Rh3Co3Mn2Ti8 in #139; PBEsol (remark: doubtful); net spin moment: 0.12 μB per atom
(1 0 0) PbClI surface in #129, 14.2 Å thick film; r2SCAN+rVV10; surface formation energy: 0.23 J m⁻²
SnSe in #11, 2D slab, 4-layer; rVV10 (remark: doubtful: the cells may differ in a second way, such as a distortion that only some of them made, so their differences needn't come from the stated change); EA: 3.87 eV; vs experiment: SnSe (orthorhombic (GeS-type, Pnma)): electron affinity 4.03 eV ((100) face, photoemission plus optical absorption)
brownmillerite Al2Ca2O5, P atom occupying an O lattice site (site 3 of 3), substituted fraction x = 1/20; PBEsol; energy of substitution: 7.25 eV
ZnAu2At4 in #121; PBEsol; Hill shear modulus: 6.80 GPa; Young's modulus (Voigt–Reuss–Hill average): 18.13 GPa; C11: 24.12 GPa; C12: 13.66 GPa; C13: 16.17 GPa; C33: 22.61 GPa
NaCl-type SrO, Ti atom occupying a Sr lattice site, substituted fraction x = 1/16; r2SCAN; net μ_spin per cell: 2 μB; largest local magnetic moment (spin contribution): 1.433 μB
Rh3Si in #140, In atom occupying a Si lattice site, substituted fraction x = 1/8; HSE06; energy of substitution: 2.28 eV
Pd3Ni2Fe3 in #65; optPBE-vdW (remark: doubtful: it includes the strain energy of another functional's geometry); formation energy referenced to the Cmmm phases of Fe3Pd5 and Fe3Ni5: 27.16 meV per atom
RuWNbTi in #47; HSEsol; average DOS within approximately ±0.4 eV of the Fermi level: 0.492 states/eV per atom
AuIrNb6 in #200; HSE06; average volume per atom: 17.2 A^3/atom
RuOsP4 in #10, Mn atom occupying a Ru lattice site, substituted fraction x = 1/8; LDA; net μ_spin per cell: 0.995 μB; largest local magnetic moment (spin contribution): 0.948 μB
(11-20) Mn2YSi surface in #160, 5.8 Å thick film; PBEsol (remark: doubtful); net spin moment: 0.52 μB per atom